{"formula": "beta-sodium disulfide", "case": "pressurized to 2 GPa", "xc": "GGA-PBE", "unit-cell parameter a [angstrom]": 4.421, "length of lattice vector c [angstrom]": 9.966, "crystal density [g cm⁻³]": 2.167, "avg. NN distance rNN [angstrom]": 2.504, "shortest S–neighbor distance in the first coordination shell [angstrom]": 2.164, "d_max from S to its first coordination shell [angstrom]": 2.164, "experiment": "NaS (β, Li2O2 type, P63/mmc) at ambient pressure: a = 4.494, c = 10.228 Å (X-ray diffraction), density 2.05 g/cm³"}
{"formula": "GaAlN₂", "sg": "Pmc2₁", "xc": "GGA-PBEsol", "unit-cell parameter a [angstrom]": 3.149, "unit-cell parameter b [angstrom]": 5.441, "length of lattice vector c [angstrom]": 5.097, "crystal density [g cm⁻³]": 4.743, "avg. NN distance rNN [angstrom]": 1.905}
{"formula": "dyscrasite (Ag₃Sb)", "sg": "Pmm2", "xc": "GGA-PBEsol", "unit-cell parameter a [angstrom]": 3.153, "unit-cell parameter b [angstrom]": 4.683, "length of lattice vector c [angstrom]": 5.104, "crystal density [g cm⁻³]": 9.814, "avg. NN distance rNN [angstrom]": 2.899, "shortest Sb–neighbor distance in the first coordination shell [angstrom]": 2.932, "experiment": "a = 3.008, b = 4.828, c = 5.214 Å (diffraction, on the paper's own axes), density 9.75 g/cm³ (dyscrasite, calculated from X-ray cell)"}
{"formula": "Sc3InN4", "sg": "Pm-3m", "case": "at 5 GPa", "xc": "DFT-LDA", "unit-cell parameter a [angstrom]": 4.447, "crystal density [g cm⁻³]": 5.774, "avg. NN distance rNN [angstrom]": 2.223, "shortest N–neighbor distance in the first coordination shell [angstrom]": 2.223, "d_max from N to its first coordination shell [angstrom]": 2.223, "ΔV/V0 [%]": -2.162}
{"formula": "Cd₃HgSTe₃", "sg": "Pm", "case": "(100)-plane biaxial strain: +0.5%", "xc": "GGA-PBEsol", "unit-cell parameter a [angstrom]": 7.291, "unit-cell parameter b [angstrom]": 4.488, "length of lattice vector c [angstrom]": 7.768, "crystal density [g cm⁻³]": 6.223, "avg. NN distance rNN [angstrom]": 2.668, "shortest S–neighbor distance in the first coordination shell [angstrom]": 2.523}
{"formula": "YScNb₂O₈", "sg": "P2", "case": "(001)-plane biaxial strain: +0.75%", "xc": "GGA-PBEsol", "unit-cell parameter a [angstrom]": 5.044, "unit-cell parameter b [angstrom]": 5.438, "length of lattice vector c [angstrom]": 5.133, "crystal density [g cm⁻³]": 5.299, "avg. NN distance rNN [angstrom]": 1.952, "shortest Y–neighbor distance in the first coordination shell [angstrom]": 2.215}
{"formula": "SnGeO4", "sg": "P21/c", "case": "-0.75% biaxial strain in the (100) plane", "xc": "GGA-PBE", "unit-cell parameter a [angstrom]": 5.557, "unit-cell parameter b [angstrom]": 4.658, "length of lattice vector c [angstrom]": 5.514, "crystal density [g cm⁻³]": 6.413, "avg. NN distance rNN [angstrom]": 1.935, "shortest Ge–neighbor distance in the first coordination shell [angstrom]": 1.891}
{"formula": "InNiSb", "sg": "Pna2₁", "xc": "GGA-PBE", "unit-cell parameter a [angstrom]": 6.403, "unit-cell parameter b [angstrom]": 13.26, "length of lattice vector c [angstrom]": 6.026}
{"formula": "gamma-Nb₄N₃", "case": "(001)-plane biaxial strain: -3.6%", "xc": "GGA-PBEsol", "unit-cell parameter a [angstrom]": 4.196, "length of lattice vector c [angstrom]": 8.711, "crystal density [g cm⁻³]": 8.959, "avg. NN distance rNN [angstrom]": 2.098, "shortest N–neighbor distance in the first coordination shell [angstrom]": 2.098, "d_max from N to its first coordination shell [angstrom]": 2.180, "experiment": "unstrained Nb4N3 (tetragonal ordered, I4/mmm): a = 4.382, c = 8.632 Å; unstrained NbN0.75 (alloy, tetragonal, I4/mmm): density 8.32 g/cm³ (300 K, 42.9 at.% N)"}
{"formula": "NiCu5", "sg": "C2/m", "case": "-1% biaxial strain in the (001) plane", "xc": "r2SCAN meta-GGA", "unit-cell parameter a [angstrom]": 4.311, "unit-cell parameter b [angstrom]": 7.479, "length of lattice vector c [angstrom]": 4.372, "crystal density [g cm⁻³]": 9.372, "avg. NN distance rNN [angstrom]": 2.484, "shortest Ni–neighbor distance in the first coordination shell [angstrom]": 2.491}
{"formula": "Cs₄IrPtF₁₂", "sg": "P-3m1", "xc": "GGA-PBE", "unit-cell parameter a [angstrom]": 6.349, "length of lattice vector c [angstrom]": 10.50, "crystal density [g cm⁻³]": 5.196, "avg. NN distance rNN [angstrom]": 2.246}
{"formula": "Ho₉Co₂P₄", "sg": "P4/mbm", "xc": "GGA-PBE", "unit-cell parameter a [angstrom]": 12.83, "length of lattice vector c [angstrom]": 3.942}